Simulation summary

With r2SCAN meta-GGA, we obtain for Mn2Fe4GeSi (#166) an electronic DOS at the Fermi energy of 0.53 per eV per atom. With r2SCAN meta-GGA, we obtain for ZrIrCu4 (#216) an atomic volume of 13 Å³ per atom. In experiments on Li8Sm7Ge10 (Cmmm), the volume is 19.68 Å³/atom (200 K, diffraction). Calculations on Li8Sm7Ge10 (#65) with r2SCAN meta-GGA yield an atomic volume of 20 Å³ per atom. With r2SCAN+rVV10, we obtain for Rb2CdPuS4 (#10) a shortest Pu–S bond length of 2.69 Å, a shortest Cd–S bond length of 2.75 Å and a shortest Rb–S bond length of 3.24 Å. With r2SCAN meta-GGA, we obtain for K2Al(IO3)6 (#148) a size of the Al NMR quadrupolar coupling CQ of 0.422 MHz, a maximum aluminum nuclear quadrupole resonance (NQR) frequency of 0.127 MHz, an electric field gradient (EFG) Vzz at iodine nuclei of -52.2 ×10²¹ V/m², an EFG asymmetry (I) of 0.24, a size of the I NMR quadrupolar coupling CQ of 868 MHz and a maximum iodine nuclear quadrupole resonance (NQR) frequency of 257 MHz. Calculations on K3NdDy2O6 (#12) with HSE06 hybrid DFT (remark: 4f levels left out) yield a calculated lowest direct bandgap of 5.46 eV. Calculations on Fe4Co (#69) with r2SCAN meta-GGA yield an atomic volume of 12 Å³ per atom. With r2SCAN meta-GGA, we obtain for NiAl2S4 (#91) a ΔEf of -1.0 eV atom⁻¹. With r2SCAN+U, we obtain for Cr4OF11 (#1) a calculated band-gap energy of 0.9 eV. Calculations on LaMn2Al10 (Cmcm) with r2SCAN meta-GGA yield an elastic stiffness C11 of 190 GPa, an elastic stiffness C12 of 32.4 GPa, an elastic stiffness C13 of 40.4 GPa, an elastic stiffness C22 of 196 GPa, an elastic stiffness C23 of 35.7 GPa and an elastic stiffness C33 of 169 GPa. Calculations on ScTaV2O6 (#146) with r2SCAN+U yield a compression modulus of 179 GPa. Calculations on BaSrAg3 (#63) with r2SCAN meta-GGA (remark: metallic, and in good metals electrons carry most of the heat) yield a ratio of bulk modulus to shear modulus of 2.18, a longitudinal speed of sound of 3.01 km/s, a shear-wave speed cs of 1.61 km/s, a Debye-averaged speed of sound of 1.79 km/s, a Debye temperature θD of 171 K and a minimum lattice thermal conductivity κ_min of 0.35 W m-1 K-1. With r2SCAN shifted to the HSE06 gap, we obtain for PdPtSbO6 (#15) a zero-frequency electronic refractive index of 3.22, a high-frequency dielectric constant of 10.4, a refractive index at 589 nm of 3.35, a birefringence Δn at long wavelengths of 0.274, a birefringence (λ = 589 nm) of 0.811 and a photon energy hν at the 1 per micron onset of direct absorption of 1.31 eV. Calculations on GaTaO4 (#30) with r2SCAN meta-GGA yield a ΔEf of -2.7 eV atom⁻¹. Calculations on Na2LiAsSe4 (I-4) with HSE06 hybrid DFT yield a calculated lowest direct bandgap of 1.80 eV and a calculated band gap including spin-orbit coupling of 1.76 eV. With r2SCAN meta-GGA, we obtain for Co3InSn2 (P6/mmm) a plasma frequency of 2.48 eV, a √⟨v_F²⟩ of 3.70 ×10⁵ m/s, a ρ·λ of 31.2 ×10⁻¹⁶ Ω m², a min. plasma freq. of 2.23 eV, a Drude plasma energy (maximum over directions) of 2.91 eV and a best-axis ρλ of 25.2 ×10⁻¹⁶ Ω m². With r2SCAN meta-GGA, we obtain for LaCoIn2 (#63) a volume-normalised absorption cross-section of a small spherical particle in water over 400–700 nm of 11 μm²/μm³ and a volume-normalised absorption cross-section of a small spherical particle in water over 700–1350 nm of 4.9 μm²/μm³. With r2SCAN meta-GGA, we obtain for Ti4RhCu (#65) a shortest Ti–Cu bond length of 2.67 Å and a shortest Ti–Rh bond length of 2.67 Å. Calculations on Na4In3GaS8 (#166) with r2SCAN shifted to the HSE06 gap yield a zero-frequency electronic refractive index of 2.36, a high-frequency dielectric constant of 5.56, a refractive index at 589 nm of 2.48, a birefringence Δn at long wavelengths of 0.111, a birefringence (λ = 589 nm) of 0.136 and a photon energy hν at the 1 per micron onset of direct absorption of 3.15 eV. With r2SCAN meta-GGA, we obtain for HfCrCo (#38) a Fermi-level DOS including spin-orbit effects of 0.89 per eV per atom and a cohesive energy Ec including the spin-orbit interaction of 4.80 eV atom⁻¹. With r2SCAN meta-GGA, we obtain for Mg2Ni3Ge (#166) a plasma frequency of 3.88 eV, a √⟨v_F²⟩ of 4.54 ×10⁵ m/s, a ρ·λ of 16.2 ×10⁻¹⁶ Ω m², a min. plasma freq. of 2.88 eV, a Drude plasma energy (maximum over directions) of 5.36 eV and a best-axis ρλ of 9.41 ×10⁻¹⁶ Ω m². With r2SCAN meta-GGA, we obtain for ScZr3Al8 (#160) a Sc 3d PDOS per atom integrated over occupied states of 1.9, an occupied Sc 3d band center relative to the Fermi level of -1.60 eV, a Zr 4d PDOS per atom integrated over occupied states of 3.2, an occupied Zr 4d band center relative to the Fermi level of -1.78 eV, an Al 3p PDOS per atom integrated over occupied states of 2.3 and an occupied Al 3p band center relative to the Fermi level of -3.72 eV. Calculations on Ba2Sr2In (#139) with r2SCAN meta-GGA yield an elastic stiffness C11 of 25.9 GPa, an elastic stiffness C12 of 8.5 GPa, an elastic stiffness C13 of 9.3 GPa, an elastic stiffness C33 of 16.1 GPa, an elastic stiffness C44 of 9.9 GPa and an elastic stiffness C66 of 9.1 GPa. With r2SCAN+rVV10, we obtain for Tl5At2Cl3 (#12) a Tl 6s PDOS per atom integrated over occupied states of 1.9, a DOS-weighted average of E − E_VBM over occupied Tl 6s states of -4.11 eV, a Tl 6p PDOS per atom integrated over occupied states of 0.9, an At 6p PDOS per atom integrated over occupied states of 5.1, a DOS-weighted average of E − E_VBM over occupied At 6p states of -1.40 eV and a Cl 3p PDOS per atom integrated over occupied states of 5.4. Calculations on Ba2Pt4Sn3Bi (#115) with r2SCAN meta-GGA yield a Sn 5p PDOS per atom integrated over occupied states of 2.9, an occupied Sn 5p band center relative to the Fermi level of -3.19 eV, a Bi 6s PDOS per atom integrated over occupied states of 1.8, an occupied Bi 6s band center relative to the Fermi level of -11.27 eV, a Bi 6p PDOS per atom integrated over occupied states of 3.4 and an occupied Bi 6p band center relative to the Fermi level of -3.41 eV. Calculations on SnTeSe (#31) with r2SCAN+rVV10 yield a ΔEf of -0.3 eV atom⁻¹. With r2SCAN meta-GGA, we obtain for ZrCo4Sn (#216) a net magnetic moment μ of 1.0 μB per atom. Calculations on Zr5GeSb2 (#140) with r2SCAN meta-GGA yield an average Zr Bader charge of 1.01 e, an average Ge Bader charge of -1.59 e and an average Sb Bader charge of -1.72 e. Calculations on MnPt6In (#123) with r2SCAN meta-GGA yield an electric field gradient (EFG) Vzz at manganese nuclei of -0.42 ×10²¹ V/m², an EFG asymmetry (Mn) of 0.00, a size of the Mn NMR quadrupolar coupling CQ of 3.38 MHz, a maximum manganese nuclear quadrupole resonance (NQR) frequency of 1.01 MHz, an electric field gradient (EFG) Vzz at indium nuclei of 1.06 ×10²¹ V/m² and an EFG asymmetry (In) of 0.00. With r2SCAN meta-GGA, we obtain for Cr6CN2 (#162) an electric field gradient (EFG) Vzz at nitrogen nuclei of -0.88 ×10²¹ V/m², an EFG asymmetry (N) of 0.68, a size of the N NMR quadrupolar coupling CQ of 0.437 MHz and a maximum nitrogen nuclear quadrupole resonance (NQR) frequency of 0.402 MHz. With r2SCAN meta-GGA, we obtain for Rb2YbP2O7 (C2/c) a ΔEf of -2.7 eV atom⁻¹. With r2SCAN meta-GGA, we obtain for Y4PdPS2 (#10) an average Y Bader charge of 1.78 e, an average Pd Bader charge of -1.85 e, an average P Bader charge of -2.02 e and an average S Bader charge of -1.61 e.